Calculated properties

BaCaSb4 (Pm) (-1% biaxial strain in the (100) plane) was studied in GGA-PBEsol, where its volume per atom equals 30.5 Å^3/atom.
Mg2SSe (P-4m2) was studied in GGA-PBE, where its volume per atom equals 24.9 Å^3/atom.
Heusler FeCo2In (+3% equibiaxial strain in (001)) was studied in GGA-PBE, where its volume per atom equals 13.7 Å^3/atom. As measured, unstrained FeCo2In (Fm-3m) has a volume of 11.67 Å³/atom (diffraction).
rock-salt yttrium antimonide was studied in revTPSS, where its volume per atom equals 29.3 Å^3/atom. When it is measured, the volume is 29.28 Å³/atom (diffraction).
NaBiO2 (P63/mmc) was studied in SevenNet-l3i5 (machine-learned potential), where its volume per atom equals 19.4 Å^3/atom. Measurements on NaBiO2 (C2/c) find a volume of 15.60 Å³/atom (diffraction).
Within GGA-PBEsol, hexagonal Zn2InGaO5 (P63/mmc) (-1.5% equibiaxial strain in (0001)) is found to have a volume per atom of 11.6 Å^3/atom.
Within vdW-DF-cx, tetragonal RuNiSn8 (I-4c2) is found to have a volume per atom of 23.0 Å^3/atom.
Within r²SCAN, Zr2AlC MAX phase (P63/mmc) (at 3 GPa) is found to have a volume per atom of 17.0 Å^3/atom.
Within GGA-PBE, cubic barium titanate (Pm-3m) is found to have a volume per atom of 13.2 Å^3/atom. In the lab, it shows a volume of 13.14 Å³/atom (298 K, diffraction).
monoclinic ordered Hf0.5Zr0.5Cl4 (P2) (+0.5% equibiaxial strain in (001)) was studied in optB88-vdW, where its volume per atom equals 26.8 Å^3/atom.
Within GGA-PBEsol, monoclinic TiSi3O8 (C2) is found to have a volume per atom of 17.0 Å^3/atom.
monoclinic ordered Ga0.5Al0.5Sb (Pm) (under uniaxial strain of -0.8% in the [010] direction) was studied in GGA-PBEsol, where its volume per atom equals 28.8 Å^3/atom.
Within MACE-MPA-0 (machine-learned potential), brookite titanium dioxide (Pbca) is found to have a volume per atom of 11.1 Å^3/atom. As measured, it has a volume of 10.72 Å³/atom (diffraction).
Within GGA-PBE, cubic Hf3GeO8 (P-43m) (+2% equibiaxial strain in (111)) is found to have a volume per atom of 11.0 Å^3/atom.
trigonal ordered Cd0.75Hg0.25S (P3m1) (under uniaxial strain of +1% in the [11-20] direction) was studied in GGA-PBEsol, where its volume per atom equals 25.1 Å^3/atom.
3R-tungsten disulfide (under 1.5 GPa) was studied in GFN1-xTB (tight binding), where its volume per atom equals 16.5 Å^3/atom. In the lab, WS2 (R3m) at ambient pressure shows a volume of 17.74 Å³/atom (diffraction).
monoclinic Ge2Sb2Se2Te3 (Cm) (+1.5% equibiaxial strain in (001)) was studied in MACE-MPA-0 (machine-learned potential), where its volume per atom equals 31.6 Å^3/atom.
alpha-cesium chromium trichloride (ferromagnetic (0001) sheets with alternating magnetization) was studied in GGA-PBE, where its volume per atom equals 29.1 Å^3/atom. In the lab, CsCrCl3 (P63mc) shows a volume of 28.38 Å³/atom (diffraction).
Within LDA, B3 zinc oxide (+3% equibiaxial strain in (111)) is found to have a volume per atom of 11.9 Å^3/atom. When unstrained ZnO (P63mc) is measured, the volume is 11.80 Å³/atom (diffraction).
trigonal Re3NbS5Se3 (P3m1) was studied in optB88-vdW, where its volume per atom equals 19.8 Å^3/atom.
Within PBE+D3(BJ), hexagonal ordered GaTe0.5S0.5 (P-6m2) (-0.75% equibiaxial strain in (0001)) is found to have a volume per atom of 25.4 Å^3/atom.
Within GGA-PBE, ZrWMoC2 (R3m) is found to have a volume per atom of 13.0 Å^3/atom.
Within MACE-MPA-0 (machine-learned potential), rock-salt titanium carbide (under 5 GPa) is found to have a volume per atom of 10.0 Å^3/atom. Experiment gives TiC (Fm-3m) at ambient pressure a volume of 10.13 Å³/atom (diffraction).
rhombohedral ordered CdSe0.5Te0.5 (R3m) was studied in GGA-PBEsol, where its volume per atom equals 31.2 Å^3/atom.